{"formula": "Cr2RbCs3O5", "sg": "#8", "xc": "PBE+U", "cell length a [Å]": 11.85, "cell length b [Å]": 6.814, "lattice parameter c [Å]": 8.306, "interaxial angle β in the conventional cell [deg]": 103.5}
{"formula": "Cu7InO4", "sg": "#166", "case": "pressure: 2 GPa", "xc": "PBE", "cell length a [Å]": 6.241, "lattice parameter c [Å]": 15.08, "ρ [g/cm³]": 6.106, "average nearest-neighbor distance [Å]": 1.904, "shortest bond length from Cu to its first coordination sphere [Å]": 1.802, "distance from Cu to its farthest first-shell neighbor [Å]": 1.910}
{"formula": "K2TaNbO6", "sg": "P4/mmm", "xc": "PBEsol", "cell length a [Å]": 3.986, "lattice parameter c [Å]": 7.973, "ρ [g/cm³]": 5.873, "average nearest-neighbor distance [Å]": 2.157, "shortest bond length from Nb to its first coordination sphere [Å]": 1.992, "distance from Nb to its farthest first-shell neighbor [Å]": 1.993}
{"formula": "alpha-cristobalite-like carbon dioxide", "case": "[001] axis strained uniaxially by +1%", "measured": "unstrained CO2 (cubic, Pa-3): density = 1.56 g/cm³ (194 K)", "xc": "PBE", "cell length a [Å]": 4.069, "lattice parameter c [Å]": 5.712, "ρ [g/cm³]": 3.091, "average nearest-neighbor distance [Å]": 1.382, "shortest bond length from C to its first coordination sphere [Å]": 1.382, "distance from C to its farthest first-shell neighbor [Å]": 1.430}
{"formula": "FeAgK2F6", "sg": "#225", "case": "[111] axis strained uniaxially by +1%", "xc": "PBE", "remark": "not the ground state", "cell length a [Å]": 8.736, "ρ [g/cm³]": 3.546, "average nearest-neighbor distance [Å]": 2.234, "shortest bond length from Ag to its first coordination sphere [Å]": 2.398, "distance from Ag to its farthest first-shell neighbor [Å]": 2.398, "average Poisson strain [%]": -0.517}
{"formula": "B1 yttrium monoarsenide", "case": "pressure: 3 GPa", "measured": "YAs (Fm-3m) at ambient pressure: density = 5.59 g/cm³ (298 K); YAs (NaCl type, Fm-3m) at ambient pressure: a = 5.786 Å", "xc": "PBE", "cell length a [Å]": 5.751, "ρ [g/cm³]": 5.722, "average nearest-neighbor distance [Å]": 2.875, "shortest bond length from As to its first coordination sphere [Å]": 2.875, "distance from As to its farthest first-shell neighbor [Å]": 2.875, "ΔV/V_0 [%]": -3.577}
{"formula": "TaPb2LaO6", "sg": "#12", "case": "(001) in-plane biaxial strain of -1.5%", "xc": "PBEsol", "cell length a [Å]": 9.885, "cell length b [Å]": 5.803, "lattice parameter c [Å]": 6.253, "ρ [g/cm³]": 9.116, "average nearest-neighbor distance [Å]": 2.117, "shortest bond length from O to its first coordination sphere [Å]": 1.971}
{"formula": "BiSnCuAu", "sg": "#10", "case": "[010] axis strained uniaxially by -1.6%", "xc": "PBE", "cell length a [Å]": 5.365, "cell length b [Å]": 4.375, "lattice parameter c [Å]": 7.782, "ρ [g/cm³]": 10.69, "average nearest-neighbor distance [Å]": 2.760, "shortest bond length from Au to its first coordination sphere [Å]": 2.683}
{"formula": "cubic lanthanum cobaltate", "case": "pressure: 3 GPa", "measured": "LaCoO3 (Pm-3m) at ambient pressure: a = 3.82 Å (diffraction); LaCoO3 (perovskite, R-3c) at ambient pressure: density = 7.3 g/cm³ (from unit-cell volume)", "xc": "PBEsol", "cell length a [Å]": 3.763, "ρ [g/cm³]": 7.664, "average nearest-neighbor distance [Å]": 2.037}
{"formula": "strontium tin oxide", "sg": "#74", "case": "(001) in-plane biaxial strain of -1.5%", "measured": "unstrained SrSnO3 (orthorhombic, Pnma): density = 6.56 g/cm³ (powder, X-ray density)", "xc": "PBE", "cell length a [Å]": 5.692, "cell length b [Å]": 8.016, "lattice parameter c [Å]": 5.879, "ρ [g/cm³]": 6.298, "average nearest-neighbor distance [Å]": 2.155, "shortest bond length from Sn to its first coordination sphere [Å]": 2.059}
{"formula": "wurtzite boron nitride", "measured": "a = 2.55, c = 4.215 Å (wurtzite (B4), X-ray powder diffraction), density = 3.49 g/cm³ (w-BN, wurtzite-like)", "xc": "PBE", "cell length a [Å]": 2.555, "lattice parameter c [Å]": 4.225, "ρ [g/cm³]": 3.450, "average nearest-neighbor distance [Å]": 1.567, "shortest bond length from B to its first coordination sphere [Å]": 1.567, "distance from B to its farthest first-shell neighbor [Å]": 1.583}
{"formula": "CoPbBO4", "sg": "#62", "xc": "PBE+U", "cell length a [Å]": 6.961, "cell length b [Å]": 5.849, "lattice parameter c [Å]": 7.993}